Q: What does LDA give for L12 AuCu3 [Pm-3m]?
A: The volume is 12.5 Å³ per atom.
Experimentally, AuCu3 (Pm-3m) has a volume of 13.08 Å³/atom (diffraction).

Q: What does r²SCAN give for rocksalt zirconium nitride (-0.75% biaxial strain in the (001) plane)?
A: The resistivity times mean free path, ρλ (in the basal plane) is 6.606 10⁻¹⁶ Ω m², the resistivity times mean free path, ρλ (along c) is 6.690 10⁻¹⁶ Ω m², the energy relative to the unstrained cell is 2.797 meV/atom and the mean in-plane stress, positive in tension is -4.941 GPa.

Task: estimate the LDA result for ordered Si0.5Ge0.5 [P-6m2].
Answer: calculated band gap 0.33 eV
As measured, Si0.5Ge0.5 (alloy, amorphous) has an optical gap of 1.45 eV (film, hydrogenated a-Si,Ge:H, about 50 at.% Ge, glow discharge, Tauc plot).

Task: estimate the GGA-PBE result for C11b TaNi2.
Answer: formation energy -0.34 eV per atom

Q: What does GGA-PBE give for K2ClF [P4/mmm]?
A: The calculated band gap is 4.95 eV.

Q: What does rev-vdW-DF2 give for ZnAlInSe4 [I-4]?
A: The electron effective mass is 0.14 electron masses.

Q: What does GGA-PBEsol give for wurtzite gallium nitride (at 8 GPa) (remark: without LO-TO splitting)?
A: The highest zone-center phonon is 713 cm⁻¹.
When GaN (P63mc) at ambient pressure is measured, the highest zone-centre phonon is 692 cm⁻¹ (300 K, inelastic x-ray scattering).

Task: estimate the PET-OMAD-S (machine-learned potential) result for wurtzite aluminum nitride [P63mc] (at 15 GPa).
Answer: volume 9.8 Å³ per atom
As measured, AlN (P63mc) at ambient pressure has a volume of 10.43 Å³/atom (diffraction).

Task: estimate the GGA-PBEsol result for TiRhAl2 [P4/mmm].
Answer: density of states within about 0.2 eV of the Fermi level 0.722 states/eV per atom, mean Fermi velocity 3.789 10⁵ m/s, shear modulus (Hill average) 69.37 GPa, Young's modulus (Hill average) 181.4 GPa, elastic constant C11 219.5 GPa and elastic constant C12 139.9 GPa

Q: What does MACE-MPA-0 (machine-learned potential) give for NbMo [Cmme]?
A: The shear modulus (Hill average) is 68.84 GPa, the Young's modulus (Hill average) is 189.3 GPa, the Poisson's ratio (Hill average) is 0.375, the longitudinal speed of sound in a polycrystal is 6.085 km/s, the transverse speed of sound in a polycrystal is 2.722 km/s and the elastic Debye temperature is 356.4 K.
As measured, Nb0.5Mo0.5 (alloy, bcc, Im-3m) has a Debye temperature of 380 K (calorimetric).

Q: What does revTPSS give for ScAuO2 [P63/mmc]?
A: The volume is 13.9 Å³ per atom.

Task: estimate the rVV10 result for ordered Hf0.5Zr0.5N [R3m].
Answer: density of states within about 0.2 eV of the Fermi level 0.356 states/eV per atom and mean Fermi velocity 6.070 10⁵ m/s

Task: estimate the PET-OMAD-S (machine-learned potential) result for Al3SbAs2 [I-4m2].
Answer: elastic constant C44 42.77 GPa, Poisson's ratio (Hill average) 0.273, Vickers hardness (empirical estimate) 4.890 GPa, longitudinal speed of sound in a polycrystal 5.138 km/s, transverse speed of sound in a polycrystal 2.873 km/s and elastic Debye temperature 326.2 K

Task: estimate the GGA-PBEsol result for lead(II) sulfide (PbS) [P63/mmc].
Answer: volume 26.0 Å³ per atom
Experimentally, PbS (Fm-3m) has a volume of 25.91 Å³/atom (150 K, diffraction).

Task: estimate the PET-MAD-S 1.6 (machine-learned potential) result for YScAl2N4 [R-3m].
Answer: shear modulus (Hill average) 134.4 GPa, Young's modulus (Hill average) 330.1 GPa, elastic constant C11 398.8 GPa, elastic constant C12 125.4 GPa, elastic constant C13 75.10 GPa and elastic constant C33 469.4 GPa

Task: estimate the optB86b-vdW result for ordered Sc0.5In0.5N [R-3m] (+5.4% shear strain between [0001] and [1-100]).
Answer: energy relative to the unstrained cell 9.239 meV/atom and shear stress 4.527 GPa